Computed values

Q: What does PBEsol give for a neutral F vacancy in Rb2PdAgF6 (I4/mmm) (30-atom cell, from the pure elements)?
A: The formation enthalpy is 2.69 eV.

Task: estimate the PET-MAD-S 1.6 (machine-learned potential) result for a MoN(1 1 0) slab (I4/mmm) (4.0 Å thick).
Answer: γ_surf 1.89 J/m²

Q: What does PBEsol give for an Ag3Al(1 0 0) slab (I4/mmm) (6.0 Å thick)?
A: The γ_surf is 1.22 J/m².

Q: What does PBEsol give for a neutral vacant Rb site in RbH (I4/mmm) (-2% biaxial strain in the (001) plane, 32-atom supercell)?
A: The largest local magnetic moment (spin contribution) is 0.025 μB.

Task: estimate the HSE06@PBE result for an isolated sheet of BiInSe3 (R3m) (layer number N = 1).
Answer: calculated minimum vertical band gap 2.063 eV

Task: estimate the PBE result for a Pt2InAs(1 0 0) slab (Pmn21) (3.7 Å thick).
Answer: E_vac − EF 4.28 eV

Task: estimate the PBEsol result for GeTiO4 (P321).
Answer: mean high-frequency relative permittivity 2.973, direction-averaged n(0) 1.724 and ne − no 0.013

Experiment gives CuInTe2 (I-42d) a band gap of 0.96 eV.
Q: What does PBE give for CuInTe2 (I-42d)?
A: The calculated E_gap is 0.00 eV.

Task: estimate the PET-OMat-S (machine-learned potential) result for a neutral P antisite on the Al site in AlInPSb (Pmm2) (32-atom cell, μi = μi(pure element)).
Answer: formation enthalpy 1.84 eV

Task: estimate the PET-OMat-S (machine-learned potential) result for a Sn-for-Ga substitution in InGaAsSb (Pmm2) (site fraction 1/8).
Answer: substitution energy E_sub 0.44 eV

Q: What does LDA give for a Mn-for-Ti substitution in TiVSi4 (C2) (site fraction 1/6) (remark: doubtful: it includes the strain energy of another functional's geometry)?
A: The substitution energy E_sub is 1.83 eV.

Task: estimate the PBEsol result for the (100) surface of ZrGe (Pnma) (14.2 Å film) (remark: doubtful: it includes the strain energy of another functional's geometry).
Answer: γ_surf 2.22 J/m²

Task: estimate the PBE result for the (11-20) surface of PtNiSi (P3m1) (3.9 Å film).
Answer: γ_surf 1.64 J/m²

Experiment gives bulk TiO2 (phase not stated) a band gap of 3.1 eV (298 K).
Q: What does PBEsol give for a baddeleyite-type TiO2(0 0 1) slab (P21/c) (12.3 Å thick)?
A: The calculated E_gap is 2.64 eV.

Q: What does PBEsol give for a neutral vacant Te site in ordered In0.5Ga0.5Te (R-3m) (28-atom cell, μi = μi(pure element)) (remark: doubtful)?
A: The formation enthalpy is 1.89 eV.

In experiments on GeS (Pnma), the electron affinity is 4.11 eV (photoemission ionisation energy minus band gap).
Task: estimate the optB88-vdW result for a sheet of orthorhombic GeS (Pnma) (4 layers).
Answer: CBM depth below vacuum 3.41 eV

Q: What does PBEsol give for an isolated sheet of Sn4S5TeSe2 (remark: doubtful)?
A: The mean density of states in a window of roughly ±0.4 eV centred on EF is 0.109 states/eV per atom.

Task: estimate the PBEsol result for Y2ScSb3 (Immm).
Answer: mean density of states in a window of roughly ±0.4 eV centred on EF 0.186 states/eV per atom

Task: estimate the LDA result for Ag substituting for Zn in TiZnGa2 (P4/mmm) (1 in 8).
Answer: mean density of states in a window of roughly ±0.4 eV centred on EF 0.344 states/eV per atom

Task: estimate the SCAN result for Hf2Ti3CN4 (R-3m) (remark: doubtful: it includes the strain energy of another functional's geometry).
Answer: formation energy per atom -1.79 eV/atom

Task: estimate the r2SCAN+rVV10 result for ordered WSe0.25Te1.75 (Pm).
Answer: compression modulus 41 GPa

Task: estimate the MACE-MPA-0 (machine-learned potential) result for Hf4S4Te3Se (Cm) (remark: doubtful: it includes the strain energy of another functional's geometry).
Answer: excess enthalpy over a mechanical mixture of P21/m HfSSe and P21/m HfSTe 2.185 meV/atom

Task: estimate the LDA result for SnSi4CGe4 (Imm2).
Answer: mean density of states in a window of roughly ±0.2 eV centred on EF 0.117 states/eV per atom

Q: What does PBE0@PBE give for a Ga2AlP2As(0 1 0) slab (Cm) (3.9 Å thick)?
A: The CBM depth below vacuum is 3.11 eV.